Calculated properties

formula  symmetry  case  measured  functional  remark  result
KNbO3  Pm  Hf dopant on a K site (HfK), site fraction 1/6  -  r²SCAN  doubtful  energy of substitution 0.31 eV
ScFeGe  I4/mmm  -  ScFeGe (P-62m): ordered moment = 0.53 μB (for Fe, at 4 K, by neutron diffraction, on a single crystal)  vdW-DF  -  near-Fermi-level density of states (DOS, window half-width ≈ 0.2 eV) 0.439 states/eV per atom; DOS spin polarization near EF -21.95 %; max. atomic spin moment ms 0.330 μ_B